crystal; symmetry; system; theory; remark; result; observed
TaNb3As2P2; Cm; -; WC; -; electronic density of states near the Fermi level (within about 0.2 eV) 0.168 states/eV per atom; -
CuSn3O4; Fmm2; -; r2SCAN+D3(BJ); -; "hole eff. mass (directional harmonic avg.) 1.178 m0; highest spin magnetic moment among all atomic sites 0.569 μB"; -
ZrHf₅CN₅; Cm, No. 8; -0.8% strain applied along the [001] axis; r2SCAN; -; "a-axis lattice constant 16.78 Å; length of lattice vector b 3.226 Å; unit-cell edge length c 5.540 Å; crystal density 12.51 g cm⁻³; average nearest-neighbor distance 2.248 Å; minimum first-shell distance around Hf 2.228 Å"; -
Al₄NiAg₂Ir; Pmm2, No. 25; -; r2SCAN; -; electronic density of states near the Fermi level (within about 0.2 eV) 0.303 states/eV per atom; -
fcc Ir; Fm-3m; -; vdW-DF2; -; cell volume per atom 15.7 A^3/atom; volume = 14.15 Å³/atom (diffraction)
ZrTiSrBaO₆; F4̄3m, No. 216; -; SevenNet-l3i5 (machine-learned potential); -; formation energy per atom -3.16 eV atom⁻¹; -
Al₅In₂P₂As₅; R3m, No. 160; -; PBE; -; computed band gap 0.76 eV; -
GaAs; P4/mmm, No. 123; -; PBEsol; -; cell volume per atom 19.2 A^3/atom; GaAs (F-43m): volume = 22.59 Å³/atom (diffraction)
GeSiO4; P21; +3% uniaxial strain along [100]; PBE; -; "energy difference ΔE with respect to the unstrained lattice 1.947 meV atom⁻¹; axial stress under uniaxial loading (tensile positive) 1.579 GPa"; -
GaInO₃; Cm, No. 8; -2% strain applied along the [010] axis; r2SCAN; -; hole eff. mass (directional harmonic avg.) 1.727 m0; -
Nb5Si3; P63/mcm; -; LDA; -; "crystal density 7.259 g cm⁻³; average nearest-neighbor distance 2.580 Å; a-axis lattice constant 7.470 Å; unit-cell edge length c 5.196 Å; mean first-shell distance ⟨R⟩ for the Nb site 2.658 Å"; density = 7.05 g/cm³ (hexagonal, stabilized by carbon, nitrogen and boron), a = 7.54, c = 5.249 Å (D8_8)
In₄P₃As; Amm2, No. 38; +2% strain applied along the [001] axis; HSE06@PBE; -; computed band gap 0.97 eV; -
Mn₂OS; P6̄m2, No. 187; pressurized to 10 GPa; r2SCAN; doubtful; average band velocity magnitude at E_F 2.556 10⁵ m/s; -
BiNaF₆; Fm3̄m, No. 225; in the NaSbF₆ lattice; LDA; -; CBM effective mass 0.86 m0; -
Ni3Si; Pm-3m; -; r2SCAN; doubtful: it includes the strain energy of another functional's geometry; formation energy per atom -0.43 eV atom⁻¹; formation enthalpy = -149 kJ/mol (298 K)
NbZrPb₂O₆; Fm3̄m, No. 225; under biaxial strain of +1.6% in the (001) plane; PBEsol; -; cell volume per atom 14.0 A^3/atom; -